First-principles data

Compound	Space group	System	Functional	Atomic volume [Å³/atom]	measured
Li3NbSe2Te2	Cmm2	-	DFT (PBEsol)	32.0	-
MgCu₄Tl	#216	-	DFT (PBEsol)	14.3	-
HfNi₂B₂	#69	-	HSE06 hybrid DFT	10.1	-
Hf₃TiIn	#44	uniaxially strained by +2% along [100]	DFT-LDA	19.8	-
TiTa3C2	P3m1	-	r2SCAN meta-GGA	13.6	-
Cu₂SiS₃	#44	-	r²SCAN+rVV10	17.2	-
Hf₂CoZnGe₂	#156	-	DFT-LDA	15.2	-
PbSnSSe	#160	(0001) in-plane biaxial strain of +2.4%	HSE06 hybrid DFT	27.6	-
ordered Si₀.₅Sn₀.₅	#187	(0001) in-plane biaxial strain of -1%	TM	26.1	-
GeSiO4	Cmmm	-	PET-OMAD-S+D3(BJ) (machine-learned potential)	8.5	-
BSiPN₄	#146	(10-10) in-plane biaxial strain of +1.5%	DFT (PBEsol)	12.1	-
Sr₂BaCd	#99	-	r2SCAN meta-GGA	46.9	-
ScHfZr3	Cm	+2.4% biaxial strain in the (001) plane	optB86b-vdW	23.0	-
Y₃Zn₂Ga	#164	-	r²SCAN+SOC	22.7	-
PtNi₂Al	#119	-	vdW-DF-C09	12.4	-
Zr2Si	I4/mcm	-	DFT (PBEsol)	18.9	volume = 19.29 Å³/atom (diffraction)
gamma-Si₃N₄	-	(111) in-plane biaxial strain of +3%	DFT (PBEsol)	8.7	unstrained Si3N4 (P63/m): volume = 10.39 Å³/atom (150 K, diffraction)
Ti4RuIrSi4	C2/m	-	vdW-DF2	15.7	-
Cd₃Se₂Te	#156	-	MS-B86bl	31.5	-
La₂In₂TeSe₃	#6	-	HSE06 hybrid DFT	27.5	-
TeS2	R-3m	-	r²SCAN+D3(BJ)	24.9	-
Sc₃Zr	#221	-	SOGGA	22.9	-
Cd2HfO4	C2/m	-	HSE06 hybrid DFT	14.1	-
LaMn₂Ge₂N	#65	(001) in-plane biaxial strain of +1%	PET-OMat-S (machine-learned potential)	16.0	-